Simulation summary

Calculations on orthorhombic GdMgAlTe4 [I222, no. 23] with DFT (r2SCAN) yield a formation enthalpy of -1.0 eV/atom.

Calculations on monoclinic Cs3Cr2F12 [Cm, no. 8] with r2SCAN+U (remark: the magnetic order is undecided) yield a net magnetization of 0.0 μB/atom.

Calculations on Ca3SbN [Pm-3m] with diffusion Monte Carlo on cohesion (with LDA's fixed nodes, against r2SCAN+rVV10) yield a change in cohesive energy on going from DFT to diffusion QMC of -0.39 eV/atom.

With r2SCAN+rVV10, we obtain for rhombohedral PbThBr6 [R-3, no. 148] a net magnetization of 0.0 μB/atom.

With DFT (r2SCAN), we obtain for orthorhombic Li2ZnSiO4 [Pmn21, no. 31] a net magnetization of 0.0 μB/atom.

With an optimally tuned hybrid with spin-orbit coupling, we obtain for layered perovskite Sr2Nb2O7 [Cmc21, no. 36] a calculated energy gap of 4.8 eV. In the lab, it shows a band gap of 3.9 eV (layered perovskite).

With r2SCAN+rVV10, we obtain for triclinic V2MoO8 [P1, no. 1] a crystallographic density D_x of 3.81 g/cm^3, an energy relative to competing phases of 25 meV/atom and an energy of cohesion of 5.84 eV/atom.

Calculations on orthorhombic Rb2O2 [Immm, no. 71] with DFT (r2SCAN) yield a net magnetization of 0.0 μB/atom.

With DFT (r2SCAN), we obtain for FeBe3 [P-4m2] an average volume per atom of 9 A^3/atom.

With DFT (r2SCAN), we obtain for tetragonal LuYV2O8 [I-4m2, no. 119] a net magnetization of 0.0 μB/atom.

With r2SCAN+U, we obtain for triclinic Li8Ni15Sn4O27 [P1, no. 1] a crystallographic density D_x of 5.96 g/cm^3 and an energy relative to competing phases of 64 meV/atom.

Calculations on alpha-Cs3Sb2Cl9 [P-3m1, no. 164] with r2SCAN+rVV10 yield a calculated energy gap of 2.4 eV. Experiment gives Cs3Sb2Cl9 (P-3m1) an optical gap of 3.09 eV (powder).

Calculations on orthorhombic Mo3Se2S4 [Cmcm, no. 63] with DFT (r2SCAN) yield an average volume per atom of 20 A^3/atom.

Calculations on hexagonal CsPbBr3 [P63mc, no. 186] with HSEsol yield a net magnetization of 0.0 μB/atom.

Calculations on Th3Os3Ir4B2 [R3m] with DFT (r2SCAN) yield a highest magnetic moment on any atom of 0.29 μB, a saturation magnetization of 0.09 T, a magnitude of the spin polarization at the Fermi level of 9 % and an energy of the lowest non-ferromagnetic order relative to the ferromagnetic state of 4 meV per magnetic atom.

With DFT (r2SCAN), we obtain for hexagonal YPdH3 [P-6m2, no. 187] a net magnetization of 0.0 μB/atom.

With an independent-particle absorption spectrum (r2SCAN+rVV10, shifted to HSE06's gap), we obtain for orthorhombic AgBiSeCl2 [Cmcm, no. 63] (gap: HSE06, wavelength: 589, thickness: 500) a calculated optical absorption edge minus bandgap of 0.71 eV, a polarization-dependent absorption edge shift of 0.30 eV, an optical absorption coefficient α at 589 nm of 0.06 per μm, a photovoltaic efficiency limit for an absorber thickness of 500 nm of 9.1 %, a 589 nm refractive index of 2.84 and a double refraction for 589 nm light of 0.292.

With DFT (r2SCAN), we obtain for cubic Ba2CeTaO6 [Fm-3m, no. 225] a highest magnetic moment on any atom of 0.91 μB, a saturation magnetization of 0.07 T and an energy of the lowest non-ferromagnetic order relative to the ferromagnetic state of 0.0 meV per magnetic atom.

Calculations on monoclinic SrHfGeO5 [C2/c, no. 15] with hybrid DFT (HSE06) yield a net magnetization of 0.0 μB/atom.

Calculations on ZrOs [Pm-3m] with DFT-PBE yield a shear modulus of 100.7 GPa and a modulus of elasticity in tension of 260 GPa.

With hybrid DFT (HSE06), we obtain for BaPtC2 [P4/mmm] a calculated minimum direct energy gap of 0.43 eV.

With DFT (r2SCAN), we obtain for tetragonal Sc2FeIr5B2 [P4/mbm, no. 127] a formation enthalpy of -0.8 eV/atom.

With DFT (r2SCAN), we obtain for rhombohedral YZr2B5H [R-3m, no. 166] a calculated energy gap of 0.0 eV.

Calculations on orthorhombic Cs2RbHgF5 [Pmm2, no. 25] with hybrid DFT (HSE06) yield a calculated minimum direct energy gap of 4.95 eV.